DFT results

formula & space group & case & functional & remark & result & measured \\
\hline
KNbS$_{3}$ & R3m & - & DFT (LDA) & - & bulk modulus B 68 GPa & - \\
PbHgSSe & P3m1 & - & DFT (LDA) & - & harmonic mean of the directional hole effective masses 0.662 m_e & - \\
AlCu & P-6m2 & +2.4% (0001) biaxial strain, out-of-plane dimension fixed & SevenNet-l3i5 (machine-learned potential) & without LO-TO splitting & highest phonon wavenumber at q = 0 (without LO–TO splitting) 275 cm⁻¹ & - \\
ordered Mg$_{0.5}$Zn$_{0.5}$O & R3m & (0001) biaxial strain, ε = -1.6% & DFT (PBE) & without LO-TO splitting & highest phonon wavenumber at q = 0 (without LO–TO splitting) 540 cm⁻¹ & - \\
zinc-blende boron arsenide & - & -2.4% (001) biaxial strain, out-of-plane dimension fixed & RPBE & - & strain-induced change in total energy 16.36 meV per atom; avg. in-plane stress (+ = tension) -7.809 GPa & - \\
rock-salt PbTe & Fm-3m & - & GW (G0W0@PBEsol) & - & computed band gap 0.97 eV & band gap 0.31 eV (rock salt, 300 K) \\
ordered BaSe$_{0.5}$S$_{0.5}$ & P4/mmm & +3.6% (001) biaxial strain, out-of-plane dimension fixed & GW (G0W0@LDA) & - & computed band gap 3.23 eV & - \\
ordered Sn$_{0.2}$Si$_{0.8}$C & I-4m2 & - & DFT (PBEsol) & - & bulk modulus B 201 GPa & - \\
MgZn2O3 & P3m1 & -1.2% biaxial strain in the (0001) plane & DFT (LDA) & - & computed minimum direct band gap 1.094 eV & MgZn2O3 (alloy, P63mc): band gap 3.99 eV (film, optical transmission) \\
beta-silicon nitride & P6$_{3}$/m & uniaxial [0001] strain of +0.75% & PBE+D3 & - & harmonic mean of the directional hole effective masses 0.969 m_e & - \\
SnGeO3 & R32 & - & PBE+D3 & doubtful: it includes the strain energy of another functional's geometry & formation energy per atom -1.25 eV atom⁻¹ & - \\
Mg$_{4}$CdZnO$_{6}$ & P2/m & at a pressure of 16 GPa & SevenNet-0+D3(BJ) (machine-learned potential) & - & volume per atom 9.3 A^3/atom & - \\